Calculated properties

MgO4Ru (space group I4_1/amd) by r2SCAN -> energy of formation -1.49 eV/atom
WNi2Si3 (space group Pmc21), +1.5% biaxial strain in the (100) plane by PBEsol+DMFT -> largest lasting moment of a d shell in the paramagnet 0.017 μB, largest instantaneous moment of a d shell 0.983 μB, mass enhancement of the quasiparticles 1.082
AuS (space group P6_3/mmc) by HSE06+D3(BJ) -> density of states within about 0.2 eV of the Fermi level 0.495 states/eV per atom, mean Fermi velocity 7.184 10⁵ m/s
Pd2Si2TiZr (space group R3m) by HSEsol -> volume 17.2 Å³/atom
Cd2Hg2STe3 (space group P3m1) by PBEsol -> energy of formation -0.26 eV/atom
AsGa3InSb3 (space group P3m1) by SevenNet-0 (machine-learned potential) -> volume 29.9 Å³/atom
O8SnV3 (space group P2), under biaxial strain of +0.75% in the (100) plane by PBEsol -> density of states within about 0.4 eV of the Fermi level 0.442 states/eV per atom, spin polarisation near the Fermi level 88.56 %, largest spin moment on one atom 1.128 μB, energy relative to the unstrained cell 0.943 meV/atom, mean in-plane stress, positive in tension 2.242 GPa
Li2SiTe3 (space group Imm2) by MS-B86bl -> volume 30.5 Å³/atom
Al5CoIr4 (space group P4/mmm), under biaxial strain of -1.2% in the (001) plane by r2SCAN -> strain normal to the (001) plane 1.613 %
MnSnSr (space group P4/nmm), at a pressure of 1 GPa by PBEsol -> volume 25.7 Å³/atom; vs experimental value: MnSnSr (P4/nmm) at ambient pressure: volume 28.01 Å³/atom (diffraction)
AsTaTe (space group Immm) by RPA@r²SCAN -> energy of formation -0.42 eV/atom
beta-tetrathiafulvalene (C6H4S4), at a pressure of 1 GPa by HSE06+D3(BJ) -> volume 13.1 Å³/atom; vs experimental value: C6H4S4 (P-1) at ambient pressure: volume 14.46 Å³/atom (100 K, diffraction)